According to HSE06, GaAl2B2P5 (R3m) (on the lattice of GaAl2B2As5) has a theoretical electronic band gap of 1.55 eV.
According to LDA, Ga3In3SSe5 (Cm) (+0.5% biaxial strain in the (001) plane) has a theoretical electronic band gap of 0.50 eV.
At the HSE06 level, Al5C3N (P63mc) (+1.5% biaxial strain in the (10-10) plane) shows a theoretical electronic band gap of 1.46 eV. Experimentally, unstrained Al5C3N (alloy, P63/mmc) has a band gap of 2.2 eV.
According to HSE06, As3B4Ga2Sb3 (P3m1) has a theoretical electronic band gap of 0.91 eV.
According to HSEsol, antifluorite magnesium germanide (Fm-3m) has a theoretical electronic band gap of 0.48 eV. When it is measured, the band gap is 0.54 eV (antifluorite, 298 K, indirect).
At the HSE06 level, MgZnGe2As4 (I-4) (on the lattice of MgZnSi2As4) shows a theoretical electronic band gap of 1.36 eV.
At the HISS level, Ti5AlMo3Ni3 (Cmm2) shows a theoretical electronic band gap of 0.00 eV.
At the HSE06 level, ordered ZnGeP1.5Sb0.5 (C2) (-1.2% uniaxial strain along [010]) shows a theoretical electronic band gap of 1.43 eV.
At the HSE06 level, CdF4Rb2 (I4/mmm) shows a theoretical electronic band gap of 5.86 eV.
According to LDA, Y2Ga (I4/mcm) has a theoretical electronic band gap of 0.00 eV.
According to HSE06, Cl2F4K2Pt (I4/mmm) has a theoretical electronic band gap of 3.45 eV.
According to SCAN, InN3ScY (Imm2) has a theoretical electronic band gap of 1.61 eV.
At the MS0 level, TaNO (I41md) (-1.5% biaxial strain in the (001) plane) shows a theoretical electronic band gap of 1.93 eV. When unstrained TaNO (P21/c) is measured, the optical gap is 2.4 eV (at an unstated temperature, by diffuse reflectance).
At the PBEsol+D3(BJ) level, Ca2BN2I (R-3m) shows a theoretical electronic band gap of 2.67 eV.
At the HSE12s level, IrTi3 (Fm-3m) shows a theoretical electronic band gap of 0.00 eV. In experiments on IrTi3 (A15, Pm-3n), the band gap is 0 eV (a metal, no gap).
At the HSE06 level, AlSSeSn (Ima2) shows a theoretical electronic band gap of 0.00 eV.
At the BEEF-vdW level, NbO4W (P2/m) shows a theoretical electronic band gap of 0.00 eV.
At the r2SCAN level, ordered BaZr0.5Ti0.5N2 (I-4) shows a theoretical electronic band gap of 2.43 eV.
At the HSE06 level, Br6In2Se (I4/m) shows a theoretical electronic band gap of 2.37 eV.
At the HSE06 level, KRhSe2 (P-3m1) shows a theoretical electronic band gap of 1.84 eV.
According to HSE06+D3(BJ), Si2Sb2TeSe5 (P1) (at 3 GPa) has a theoretical electronic band gap of 0.64 eV.
At the HSE06 level, Fr2H4PdPt (Amm2) shows a theoretical electronic band gap of 1.17 eV.
According to r2SCAN+rVV10, Ni3Zr (Fmmm) has a theoretical electronic band gap of 0.00 eV.
According to HSEsol, Br2IK (R-3m) has a theoretical electronic band gap of 2.76 eV.